DFT results

ordered SnSi1.5Ge0.5C2 (R3m) was studied in PET-OMAD-S (machine-learned potential) (remark: without LO-TO splitting), where its highest optical phonon frequency at Γ equals 810 1/cm.
Within r²SCAN, lead selenide (PbSe) (P2_1/m) (pressurized to 1.5 GPa) is found to have an average volume per atom of 31.4 Å³/atom. When PbSe (Fm-3m) at ambient pressure is measured, the volume is 28.45 Å³/atom (120 K, diffraction).
Within HSE, Zr2TiCu2In3 (Amm2) is found to have an E_f of -0.26 eV atom⁻¹.
Within LDA, ordered Zr0.5Ti0.5Te2 (P2/m) (strained +3.6% in shear between [010] and [100]) is found to have an E_strained − E_unstrained of 2.370 meV/atom and a shear stress component of 0.760 GPa.
TiSrP2O8 (C2/m) was studied in r²SCAN (remark: without LO-TO splitting), where its highest optical phonon frequency at Γ equals 1197 1/cm.
Ga2CaSiN4 (I-42m) was studied in r²SCAN+D3(BJ) (remark: without LO-TO splitting), where its highest optical phonon frequency at Γ equals 844 1/cm.
ordered AgAl0.5Ga0.5S1.5Te0.5 (P1) was studied in r²SCAN0, where its computed bandgap equals 3.35 eV.
InZnAsSe (R3m) ((0001) plane strained biaxially by -0.5%) was studied in GGA-PBEsol, where its E_strained − E_unstrained equals 0.637 meV/atom and its half-trace of the in-plane stress tensor (compression negative) equals -0.588 GPa.
Mg3RbCs2H9 (R-3m) (uniaxial strain ε = -2% along [11-20]) was studied in HSE, where its average volume per atom equals 16.0 Å³/atom.
Within GGA-PBEsol, CsRbScInO4 (P2/m) is found to have a K_0 of 97 GPa.
Within AM05, V8W3Mn (P-4m2) is found to have a density of states within about 0.4 eV of the Fermi energy of 0.821 states/eV per atom, a spin polarization around the Fermi energy of 29.65 % and a largest local magnetic moment (spin contribution) of 2.438 μ_B.
Within r²SCAN, In2AlRhMg2 (C2/m) is found to have an E_f of -0.26 eV atom⁻¹.